BaRhSbO6 in P312 was studied in r2SCAN, where its volume equals 15 Å³ per atom.
Within r2SCAN+rVV10, Y10Sb3Se7 in C2/m is found to have a volume of 25 Å³ per atom.
Within r2SCAN+rVV10, RbNa2Sn2Cl7 in Imm2 is found to have a volume of 28 Å³ per atom.
CuRhSe2 (copper rhodium selenide) in R-3m, rhombohedral was studied in r2SCAN, where its volume equals 21 Å³ per atom.
MoFeSi in Pnma was studied in r2SCAN, where its volume equals 13 Å³ per atom.
Ba2TiNbS6 in R-3m was studied in r2SCAN, where its volume equals 23 Å³ per atom.
intermetallic Sr2Pd4GaSn3 in P-4m2, tetragonal was studied in r2SCAN, where its volume equals 23 Å³ per atom.
Within r2SCAN, intermetallic TaCoAl5 in P4/mmm, tetragonal is found to have a volume of 15 Å³ per atom.
Within r2SCAN, intermetallic MgHfZrPd in P4mm, tetragonal is found to have a volume of 20 Å³ per atom.
intermetallic ZrRuPtZn in F-43m, cubic was studied in r2SCAN, where its volume equals 16 Å³ per atom.
intermetallic Sr5Pt2 in C2/c, monoclinic was studied in r2SCAN, where its volume equals 36 Å³ per atom.
Within r2SCAN, intermetallic Ti2CuAg in P4mm, tetragonal is found to have a volume of 15 Å³ per atom.
Within r2SCAN+rVV10, C15H14O2S in P-1 is found to have a volume of 9 Å³ per atom.
CsPu2Br6 (cesium plutonium bromide) in P-31m, trigonal was studied in r2SCAN+U, where its volume equals 45 Å³ per atom.
Within r2SCAN, intermetallic Ba5Mg4Ag4 in I4/m, tetragonal is found to have a volume of 33 Å³ per atom.
CaAgSb (calcium silver antimonide) in F-43m, cubic was studied in r2SCAN+rVV10, where its volume equals 26 Å³ per atom. Measurements on CaAgSb (Pnma) find a volume of 24.75 Å³/atom (diffraction).